DFT results

Formula  Symmetry  measured  Method  V/N [Å³ per atom]
Na4Mg4Pb3  C2/m, No. 12  -  r²SCAN  27.0
Mg2InC  P4/mmm, No. 123  -  r²SCAN  20.1
MgBe3SiP4  P63mc  -  r²SCAN  15.6
YV6W  Pmmn, No. 59  -  r²SCAN  16.2
InAl3N4  P63mc, No. 186  -  r²SCAN  11.6
TaNbSb2  I4/mmm  -  r2SCAN+rVV10  22.7
pekovite (SrSi2B2O8)  -  volume 11.08 Å³/atom (diffraction)  r²SCAN  11.1
Mn2Fe5GaN8  Cmm2  -  r²SCAN  11.0
LiNi2B2  P4/mbm, No. 127  -  GGA-PBEsol  8.2
CuCoCr2Te6  P3m1, No. 156  -  r2SCAN+rVV10  24.5
LaBi2ScO6  P21, No. 4  -  r2SCAN+rVV10  14.6
SrIn2ZrN4  I-42m  -  r²SCAN  16.8
AlO(NO3)  P-1, No. 2  -  r2SCAN+rVV10  10.6
ramsdellite titanium dioxide  Pnma, No. 62  volume 11.43 Å³/atom (diffraction)  r²SCAN  11.3
InSi3N5  Cc  -  r²SCAN  11.4
Sr2ZnCoO4  Pmc21, No. 26  -  r2SCAN+U  13.7
MgCrF6  R-3  volume 12.29 Å³/atom (diffraction)  r2SCAN+U  12.0
Cr2SnSe5  P21/m, No. 11  -  r2SCAN+rVV10  22.3
BiGaO3  Pcca, No. 54  -  r²SCAN  14.0
Ta3Fe2Si  P-3m1, No. 164  -  r²SCAN  14.8
MgAlPO  Cmc21  -  r2SCAN+rVV10  16.9
KCu2Cl4F  P21/c, No. 14  -  r²SCAN  24.0
Ag2W2O7  Cmc21  Ag2W2O7 (P-1): volume 13.88 Å³/atom (diffraction)  HSE06  13.5
Sc6Ir2B  P-62m  -  r²SCAN  18.6